DFT results

Within r²SCAN+D3(BJ), RbYLuF$_{7}$ (rubidium yttrium lutetium fluoride) [Amm2, no. 38] (remark: doubtful) is found to have a harmonic average of the effective mass of holes over crystal directions of 6.907 m₀.
Within PBEsol, Ba$_{2}$TeSe$_{2}$S [P1, no. 1] is found to have a G$_{Hill}$ of 11.20 GPa, a polycrystalline Young's modulus (Hill) of 30.26 GPa, a highest Γ-point phonon frequency of the simulation cell of 336.1 1/cm, a Poisson's ratio (Voigt–Reuss–Hill average) of 0.351, a longitudinal wave speed c$_{L}$ in a polycrystal of 3.128 km s⁻¹ and a S-wave velocity of the polycrystalline material of 1.499 km s⁻¹.
CaIrSn [P4/nmm] was studied in PET-OMat-S (machine-learned potential), where its G$_{Hill}$ equals 37.28 GPa, its polycrystalline Young's modulus (Hill) equals 93.86 GPa, its elastic tensor component C$_{11}$ equals 136.0 GPa, its elastic tensor component C$_{12}$ equals 42.82 GPa, its elastic tensor component C$_{13}$ equals 37.00 GPa and its elastic tensor component C$_{33}$ equals 90.48 GPa.
Within PBEsol, IrSbTe [Pca2$_{1}$, no. 29] is found to have a ΔE$_{f}$ of -0.42 eV per atom.
Within r²SCAN, NaCsTeBr$_{4}$Cl$_{2}$ [C2, no. 5] is found to have an effective mass of electrons of 1.96 m₀.
Y$_{6}$TeO$_{12}$ [R-3, no. 148] was studied in HSEsol, where its theoretical lowest direct band-gap energy E$_{dir}$ equals 5.141 eV.
Sb$_{2}$Te$_{5}$ [Fdd2, no. 43] was studied in PBEsol, where its effective mass of electrons equals 0.34 m₀.
wurtzite BeTe [P6$_{3}$mc, no. 186] (-0.75% biaxial strain parallel to (11-20)) was studied in r²SCAN, where its energy relative to the unstrained structure equals 1.135 meV atom⁻¹ and its mean in-plane stress (negative in compression) equals -1.058 GPa.
OsSi4Sb4 [P1] was studied in vdW-DF2, where its theoretical lowest direct band-gap energy E$_{dir}$ equals 0.536 eV.
VNb$_{3}$Si$_{2}$C$_{2}$ [P3m1, no. 156] was studied in PBEsol, where its N(E) within ~0.2 eV of E$_{F}$ equals 0.419 states/eV per atom, its G$_{Hill}$ equals 113.0 GPa, its polycrystalline Young's modulus (Hill) equals 289.2 GPa, its elastic tensor component C$_{11}$ equals 316.8 GPa, its elastic tensor component C$_{12}$ equals 142.1 GPa and its elastic tensor component C$_{13}$ equals 183.9 GPa.
NbHfSi$_{4}$C$_{6}$ [Cm, no. 8] was studied in optB88-vdW, where its N(E) within ~0.4 eV of E$_{F}$ equals 0.312 states/eV per atom.
intermetallic CaNi$_{3}$ZnAl [P2/m, no. 10] was studied in PET-OMat-S (machine-learned potential), where its volume per atom equals 15.1 Å³/atom.
Within OFR2, intermetallic MnRu$_{3}$Ga$_{2}$ [P-3m1, no. 164] is found to have a volume per atom of 13.1 Å³/atom.
GaCuSeTe [I2$_{1}$2$_{1}$2$_{1}$, no. 24] ((100) plane strained biaxially by +2.4%, remaining dimensions unchanged) was studied in HSE06, where its theoretical lowest direct band-gap energy E$_{dir}$ equals 1.028 eV, its energy relative to the unstrained structure equals 9.674 meV atom⁻¹ and its mean in-plane stress (negative in compression) equals 2.710 GPa. Experiment gives GaCuSeTe (I-42d) a band gap of 1.4 eV (film, optical transmittance and reflectance).
intermetallic WAl [P4/nmm, no. 129] was studied in TPSS, where its theoretical electronic band gap equals 0.00 eV.
SnGe$_{6}$C [Cm, no. 8] was studied in HSE06, where its volume per atom equals 20.9 Å³/atom.
intermetallic Ir$_{4}$Ni [R-3m, no. 166] ((0001) plane strained biaxially by -3%, remaining dimensions unchanged) was studied in LDA, where its theoretical electronic band gap equals 0.00 eV.
DyRh2PtB [P4/mmm] was studied in PET-OMat-S (machine-learned potential) (remark: without LO-TO splitting), where its highest-frequency Γ mode without LO–TO splitting equals 572 1/cm.
Sc$_{3}$Al$_{2}$GaN$_{6}$ (scandium aluminum gallium nitride) [P3m1, no. 156] was studied in r²SCAN (remark: without LO-TO splitting), where its highest-frequency Γ mode without LO–TO splitting equals 797 1/cm.
Within r²SCAN, In$_{3}$PAsSb [C222$_{1}$, no. 20] (remark: doubtful: the gap is so narrow that the bands may be inverted) is found to have a harmonic average of the effective mass of holes over crystal directions of 0.056 m₀.
Within AM05, YAgOS [R-3m] is found to have a harmonic average of the effective mass of holes over crystal directions of 1.352 m₀.
CuInSnS$_{4}$ (copper indium tin sulfide) [I-4, no. 82] was studied in r²SCAN (remark: without LO-TO splitting), where its highest-frequency Γ mode without LO–TO splitting equals 339 1/cm. Experiment gives CuInSnS4 (alloy, Fd-3m) a highest zone-centre phonon of 353 cm⁻¹ (Raman).
wurtzite CdTe [P6$_{3}$mc, no. 186] ([0001] axis strained uniaxially by -1%) was studied in HSE06, where its minimum optical phonon frequency ω$_{min}$ at the Γ point (imaginary modes negative) equals 29.59 1/cm.
Within PBEsol, InGaTe$_{2}$ (indium gallium telluride) [Pmn2$_{1}$, no. 31] is found to have a G$_{Hill}$ of 19.96 GPa, a polycrystalline Young's modulus (Hill) of 49.90 GPa, a Poisson's ratio (Voigt–Reuss–Hill average) of 0.250, a longitudinal wave speed c$_{L}$ in a polycrystal of 3.032 km s⁻¹, a S-wave velocity of the polycrystalline material of 1.751 km s⁻¹ and a Debye temperature derived from elastic moduli of 190.5 K.